WNbSe2Te2 (No. 187), point defect In_W, 1 in 4 | optB88-vdW | DOS within ~0.4 eV of EF: 0.642 states/eV per atom
α-lithium aluminate(11-20) surface, 8.4 Å film | PBE | electron affinity: 2.38 eV
calcium copper phosphide (CaCuP) (No. 194), (11-20) slab, 8.0 Å film | PBE | electron affinity: 2.89 eV
FeB-type hafnium monosilicide(100) surface, 6.8 Å film | PBEsol | work function Φ: 2.93 eV
graphite (carbon) (No. 194), 2D form, 3 layers | LDA (remark: doubtful) | work function Φ: 4.54 eV; vs measured: C (graphene, P63/mmc): work function 4.5 eV (monolayer, UPS)
rhombohedral germanium telluride(11-20) surface, 12.5 Å film | HSE06@PBE | electron affinity: 3.91 eV; vs measured: GeTe (R3m): electron affinity 4.2 eV (2e+20 carriers per cm³, from Al-Al2O3-GeTe junction, tunnelling)
In2PAs (No. 8) | PBE | V/N: 28.2 A^3/atom
Au-Cd compound Au3Cd2 (No. 12) | PBE+D3 | DOS within ~0.2 eV of EF: 0.267 states/eV per atom
Ge2STe (Cm), (010) surface, 4.0 Å film | PBE | electron affinity: 3.95 eV
Nb2CAs MAX phase (P63/mmc), neutral As-on-C antisite, 32-atom cell | PBEsol | DOS within ~0.4 eV of EF: 0.366 states/eV per atom
Na3Y3Se5S (Cm) | SevenNet-0 (machine-learned potential) | GH: 20.14 GPa | Young's modulus (Voigt–Reuss–Hill average): 51.14 GPa | largest normal-mode wavenumber at the simulation cell's Brillouin-zone center: 223.2 1/cm | NaYS2–NaYSe2 mixing energy (R-3m endmembers as reference): 2.007 meV per atom | isotropic Poisson ratio (VRH): 0.270 | aggregate compressional wave velocity VP: 3.937 km s⁻¹
B2 FeCo(110) surface, 8.0 Å film | PBE | average nearest-neighbor distance: 2.413 Å | height difference between the highest and lowest nuclei in the film: 6.072 Å | minimum atomic pair distance r_min: 2.363 Å